Computed values

Fe4AsPCl2 (space group P4mm) (+2% biaxial strain in the (001) plane) was studied in PBE+D3(BJ), where its cell parameter a equals 3.506 Å, its unit-cell edge length c equals 22.68 Å, its density equals 4.766 g/cm³, its mean NN distance equals 2.363 Å, its minimum first-shell coordination distance d_min of Cl equals 2.406 Å and its longest center-to-vertex distance in the Cl coordination polyhedron equals 2.422 Å.
Within SevenNet-l3i5 (machine-learned potential), NiYbSb half-Heusler (+1.2% biaxial strain in the (001) plane) is found to have a mean atomic volume of 22.0 A^3/atom. Experiment gives unstrained NiYbSb (F-43m) a volume of 20.23 Å³/atom (diffraction).
GaInSc2Se6 (space group P-3m1) was studied in MACE-MPA-0+D3(BJ) (machine-learned potential) (remark: without LO-TO splitting), where its highest phonon wavenumber at q = 0 (without LO–TO splitting) equals 331 cm-1.
Within Tersoff (force field), 21R-carborundum (space group R3m) (+1.5% uniaxial strain along [0001]) is found to have a mean atomic volume of 10.2 A^3/atom. Measurements on unstrained SiC (P3m1) find a volume of 10.34 Å³/atom (diffraction).
Within DFT (PBE), fluorite-type CoSi2 (space group Fm-3m) is found to have an incompressibility of 178 GPa. In the lab, CoSi2 (Fm-3m) shows a bulk modulus of 158 GPa (298 K, 660 A film on Si(100), from fitted C11 and C12, Brillouin scattering).
Within DFT (PBE), Si3P4 (space group I-43d) is found to have a cell parameter a of 8.079 Å, a density of 2.622 g/cm³, a mean NN distance of 2.277 Å and a d_min(Si–any atom) of 2.277 Å.
Within WC, TiPbN2 (space group R-3m) (at 15 GPa) is found to have a theoretical energy band gap of 0.00 eV.
LaZn2Pt3 (space group Cmmm) (+1.6% uniaxial strain along [010]) was studied in revPBE (remark: doubtful: the k-mesh, or the interpolation on it, may be too coarse), where its density of states within about 0.2 eV of the Fermi energy equals 0.520 states/eV per atom.
Ni4ZrSrP4 (space group C2/m) (-1% biaxial strain in the (100) plane) was studied in DFT (PBEsol), where its density of states within about 0.2 eV of the Fermi energy equals 0.319 states/eV per atom, its energy relative to the unstrained structure equals 2.190 meV/atom and its mean biaxial stress (tension positive) equals -2.663 GPa.
Bi2Mg2Ca (space group P-3m1) was studied in DFT (r2SCAN), where its mean atomic volume equals 30.1 A^3/atom. In the lab, Bi2Mg2Ca (P-3m1) shows a volume of 29.76 Å³/atom (diffraction).
CuAu-ordered Ga0.5Al0.5As was studied in DFT-LDA, where its lowest Γ-point phonon frequency excluding acoustic modes (imaginary reported as negative) equals 84.54 cm-1.
Al6TaTi (space group C2/m) (-1% biaxial strain in the (001) plane) was studied in DFT (PBEsol), where its theoretical energy band gap equals 0.00 eV.